DFT results

PBEsol run on Sr-åkermanite (distrontium magnesium disilicate) finished: calculated bandgap energy = 4.5 eV [lab value: optical gap 7.0 eV (roughly, between 10 K and room temperature, from the excitation spectra of Eu²⁺)]
HSE06 run on KZn4(BO3)3 [P2/c, No. 13], structure from r2SCAN relaxation finished: calculated bandgap energy = 4.7 eV
G0W0 from r2SCAN run on LiNbO3-type lithium metatantalate, structure from r2SCAN relaxation finished: calculated bandgap energy = 5.9 eV [lab value: band gap 4.7 eV]
r2SCANh run on Fe4O5 [Cmcm] finished: calculated bandgap energy = 0.0 eV